Simulation summary

| Crystal | Symmetry | Case | Theory | Computed largest gap near EF [eV] | Computed ε(lowest unoccupied) − ε(highest occupied) [eV] | lab value |
|---|---|---|---|---|---|---|
| CsInBr3 | P-1, No. 2 | I atom occupying a Br lattice site (I_{Br}) (site 1 of 3), 1 out of 18 | B1WC | 3.662 | 3.662 | - |
| SrSc2TiO6 | Pmn21, No. 31 | - | hybrid DFT (HSE06) | 4.931 | 4.931 | - |
| SnGe3Si | Cm, No. 8 | Al atom occupying a Ge lattice site (Al_{Ge}) (site 4 of 6), 1 out of 18 | hybrid DFT (HSE06) | 0.612 | 0.000 | - |
| zircon-type scandium vanadate | - | - | DD-r2SCANH | 4.898 | 4.898 | optical gap = 3.49 eV (77 K, lowest band of the luminescence excitation spectrum) |